{"compound": "rhombohedral silver sulfide bromide", "space_group": "R3", "system": "on the lattice of Ag3SI", "method": "rSCAN", "electron effective mass [m0]": 0.20}
{"compound": "monoclinic CsBi", "space_group": "P21/c", "system": "+4.5% shear strain between [001] and [010]", "method": "DFT (r2SCAN)", "remark": "doubtful: the cell may not be fully relaxed", "calculated Eg (direct) [eV]": 0.494}
{"compound": "tetragonal MgScSe2I", "space_group": "I-4m2", "system": "+2.25% shear strain between [001] and [100]", "method": "PET-OMAD-S (machine-learned potential)", "strain energy Es [meV/atom]": 0.568, "shear stress component [GPa]": 0.246}
{"compound": "hexagonal K6ZnTe4", "space_group": "P63mc", "system": "+1% biaxial strain in the (0001) plane", "method": "DFT (PBE)", "cell length a [angstrom]": 11.09, "lattice constant c [angstrom]": 8.383, "ρ_calc [g/cc]": 3.013, "average nearest-neighbour interatomic distance [angstrom]": 3.188, "shortest Zn–neighbor distance in the first coordination shell [angstrom]": 2.750, "first-shell Zn bond distance (max.) [angstrom]": 2.769}
{"compound": "trigonal Ni2CoAl", "space_group": "P3m1", "system": "at 2.5 GPa", "method": "DFT (LDA)", "magnetization M [μ_B/atom]": 0.41}
{"compound": "W3Mo5", "space_group": "Cmm2", "system": "+2.4% uniaxial strain along [100]", "method": "DFT (r2SCAN)", "first-shell W bond distance (max.) [angstrom]": 2.755, "strain averaged over the two transverse directions [%]": -0.637}
{"compound": "monoclinic PtPdGe2", "space_group": "P21/m", "method": "DFT (LDA)", "density of states within about 0.2 eV of the Fermi energy [states/eV per atom]": 0.261}
{"compound": "cubic cesium lead iodide", "space_group": "Pm-3m", "system": "on the lattice of CsPbBr3", "method": "PBE+D3(BJ)", "GH [GPa]": 13.10, "E_Hill [GPa]": 35.35, "C11 [GPa]": 92.44, "C12 [GPa]": 12.26, "C44 [GPa]": 4.74}
{"compound": "tetragonal ordered MnCd0.5Zn0.5", "space_group": "P4/mmm", "method": "PET-OMat-S (machine-learned potential)", "volume [Å³ per atom]": 15.5}
{"compound": "SnGe2C", "space_group": "P3m1", "method": "vdW-DF", "density of states within about 0.2 eV of the Fermi energy [states/eV per atom]": 0.459, "avg. Fermi velocity vF [10⁵ m/s]": 5.605, "C11 [GPa]": 130.1, "C12 [GPa]": 43.53, "C13 [GPa]": 4.43, "C33 [GPa]": 40.64}
{"compound": "TaW", "space_group": "Cmmm", "method": "rev-vdW-DF2", "remark": "without LO-TO splitting", "highest optical phonon frequency at Γ [cm-1]": 196}
{"compound": "rhombohedral MoReS4", "space_group": "R3m", "system": "at 4.5 GPa", "method": "PBE+D3(BJ)", "volume change [%]": -6.639}
{"compound": "monoclinic Al3B3N4Sb2", "space_group": "Cm", "method": "DFT (LDA)", "formation energy per atom [eV atom⁻¹]": -0.48}
{"compound": "CsCl", "space_group": "Pm-3m", "system": "on the lattice of CsBr", "method": "GW (G0W0 from LDA)", "calculated energy band gap [eV]": 7.04, "experiment": "unstrained CsCl (CsCl type, Pm-3m): band gap = 8.3 eV (mostly low-temperature values)"}
{"compound": "monoclinic PtPd2NiSi4", "space_group": "Pm", "method": "DFT (PBE)", "formation energy per atom [eV atom⁻¹]": -0.53}
{"compound": "monoclinic PtNi3", "space_group": "C2/m", "system": "spins ferromagnetic", "method": "RPBE", "magnetization M [μ_B/atom]": 0.61, "experiment": "Ni0.75Pt0.25 (alloy): saturation moment per atom = 0.44 μB"}
{"compound": "cubic ZrCu2Al", "space_group": "Fm-3m", "system": "on the lattice of ZrCu2Cd", "method": "DFT (PBE)", "average nearest-neighbour interatomic distance [angstrom]": 2.773, "mean bond length between the Al site and its 8 nearest neighbours [angstrom]": 2.773}
{"compound": "monoclinic ZrGeSiO6", "space_group": "P2", "method": "DFT (PBE)", "mean bond length between the Zr site and its 4 nearest neighbours [angstrom]": 1.958}
{"compound": "trigonal ordered Hf0.25Zr0.75Se2", "space_group": "P-3m1", "system": "+1.5% biaxial strain in the (0001) plane, other dimensions held", "method": "GFN1-xTB (tight binding)", "remark": "doubtful: it relaxed to a cell whose proportions differ from the given one's by over 8%", "strain energy Es [meV/atom]": 3.773, "half-trace of the in-plane stress tensor (compression negative) [GPa]": 1.577}
{"compound": "rhombohedral Sb3AsSe3", "space_group": "R3m", "method": "DFT (PBEsol)", "formation energy per atom [eV atom⁻¹]": -0.03}
{"compound": "hexagonal ErNb", "space_group": "P-6m2", "method": "DFT (PBEsol)", "formation energy per atom [eV atom⁻¹]": 0.41}
{"compound": "orthorhombic cadmium metastannate", "method": "DFT (PBEsol)", "calculated energy band gap [eV]": 0.92, "experiment": "band gap = 3.0 eV (powder)"}
{"compound": "MgZn2O3", "space_group": "Cm", "system": "+2% biaxial strain in the (001) plane", "method": "PET-OMat-S (machine-learned potential)", "volume [Å³ per atom]": 12.6}
{"compound": "rhombohedral In4AlN3As2", "space_group": "R3m", "method": "DFT (PBE)", "volume [Å³ per atom]": 19.5}